Simulation summary

compound & expt. & theory & theoretical energy gap [eV] \\
\hline
wurtzite BAs & BAs (cubic (zinc blende), F-43m): band gap 1.82 eV (single crystal, 300 K, UV-visible absorption) & B3LYP & 2.5 \\